HSEsol predicts that a two-dimensional (2D) nanosheet of dibismuth tritelluride (space group R-3m) (1-layer) has an electron affinity of 4.28 eV. Experiment gives Bi2Te3 (R-3m) an electron affinity of 5.2 eV.

TPSS predicts that thorium oxide sulfide (100) (space group P4/nmm) (thickness t = 5.9 Å) has an electron affinity of 2.75 eV.

GGA-PBEsol predicts that ordered Sn0.5Ge0.5 (11-20) (space group P3m1) (hydrogen-terminated film, 6.5 Å thick) has an electron affinity of 3.82 eV.

r²SCAN predicts that ordered Mg0.2Zn0.8O (110) (space group I4/mmm) (thickness t = 6.4 Å) has an electron affinity of 3.41 eV. Measurements on Mg0.2Zn0.8O (P63mc) find an electron affinity of 3.7 eV (film, UPS and UV-vis Tauc gap).

GGA-PBEsol predicts that the (11-20) surface of SnGe2SeTe2 (space group P3m1) (4.2 Å film) has an electron affinity of 4.01 eV.

HSE06@PBE predicts that Ga3P2As (11-20) (space group P3m1) (thickness t = 3.9 Å) has an electron affinity of 3.42 eV.

rev-vdW-DF2 predicts that a sheet of Pt2SSe3 (space group Cm) (1 layer) (remark: doubtful) has an electron affinity of 4.80 eV.

PBEsol+D3(BJ) predicts that the (100) surface of InAl2AsSb2 (space group I-4m2) (8.6 Å film) has an electron affinity of 4.16 eV.

GGA-PBE predicts that an iron-on-gallium substitution (FeGa) in a sheet of gallium monosulfide (1 of 18 replaced) (remark: doubtful) has an electron affinity of 5.54 eV.

PBE+D3(BJ) gives a two-dimensional (2D) nanosheet of Sc2SeTe2 (space group R3m) (number of layers: 3) (remark: doubtful) an electron affinity of 4.68 eV.

rVV10 predicts that wurtzite cadmium(II) selenide (10-10) (space group P6_3mc) (thickness t = 11.1 Å) has an electron affinity of 4.60 eV. When CdSe (P63mc) is measured, the electron affinity is 4.95 eV (approximate value).

GGA-PBE predicts that the (110) surface of Sc4GaN5 (space group C2/m) (5.9 Å film) has an electron affinity of 2.36 eV.

GGA-PBE gives Fe2SbAsS2 (010) (space group Pc) (thickness t = 5.8 Å) (remark: doubtful) an electron affinity of 4.53 eV.

DFT-LDA gives the (010) surface of Mg4CdO5 (space group Immm) (6.5 Å film) an electron affinity of 3.00 eV.

DFT-LDA predicts that the (11-20) surface of Cd3SeTe2 (space group P3m1) (8.9 Å film) has an electron affinity of 4.23 eV.

HSE06@PBE gives the (11-20) surface of HgZnSSe (space group R3m) (8.1 Å film) an electron affinity of 4.23 eV.

GGA-PBEsol predicts that ordered Hf0.5Ti0.5O2 (001) (space group P2_1) (thickness t = 15.1 Å) has an electron affinity of 1.79 eV.

HSE06@PBE predicts that a two-dimensional (2D) nanosheet of boron nitride has an electron affinity of 0.99 eV.

SCAN predicts that a sheet of WSSe (space group R3m) (3 layers) (remark: doubtful) has an electron affinity of 3.37 eV.

DFT-LDA predicts that a two-dimensional (2D) nanosheet of As2SSe2 (space group Cm) (1-layer) (remark: doubtful) has an electron affinity of 4.32 eV.

BLYP+D3(BJ) gives CuTe2Br (010) (space group P2_1/c) (thickness t = 4.8 Å) an electron affinity of 5.05 eV.

HSE06@PBE predicts that a two-dimensional (2D) nanosheet of Ga4TeSeS2 (space group Cm) (number of layers: 2) (remark: doubtful) has an electron affinity of 4.22 eV.

GGA-PBE predicts that indium monoarsenide (001) (space group Pa-3) (thickness t = 7.4 Å) (remark: doubtful: the cells may differ in a second way, such as a distortion that only some of them made, so their differences needn't come from the stated change) has an electron affinity of 4.00 eV. In experiments on InAs (phase not stated), the electron affinity is 4.9 eV (vacuum-cleaved surface).

GGA-PBE predicts that diamond-cubic germanium (110) (hydrogen-terminated film, 6.0 Å thick) has an electron affinity of 3.47 eV.

PBE0@PBE predicts that zinc-blende cadmium(II) telluride (110) (space group F-43m) (thickness t = 16.1 Å) has an electron affinity of 3.47 eV. In experiments on CdTe (F-43m), the electron affinity is 4.28 eV.

GGA-PBEsol predicts that YLuO3 (11-20) (space group P3m1) (thickness t = 3.6 Å) has an electron affinity of 1.89 eV.

r2SCAN+rVV10 gives a two-dimensional (2D) nanosheet of Ge2SiP3 (space group Cm) (number of layers: 2) an electron affinity of 4.14 eV.

PBE+D3(BJ) predicts that InB3P2Sb2 (11-20) (space group R3m) (thickness t = 9.3 Å) has an electron affinity of 4.28 eV.

AM05 gives the (100) surface of GaAl2P2N (space group Imm2) (7.2 Å film) an electron affinity of 4.39 eV.

rev-vdW-DF2 gives a sheet of GeBiSbTe4 (space group P21/m) (1 layer) an electron affinity of 4.34 eV.

PBE+D3(BJ) gives the (11-20) surface of Mg2Hg2S3Se (space group R3m) (8.4 Å film) an electron affinity of 4.40 eV.

DFT-LDA gives a two-dimensional (2D) nanosheet of tin(II) oxide (space group Pmn2_1) (1-layer) an electron affinity of 3.14 eV. Experiment gives SnO (P4/nmm) an electron affinity of 3.8 eV (printed film about 4 nm thick, UPS).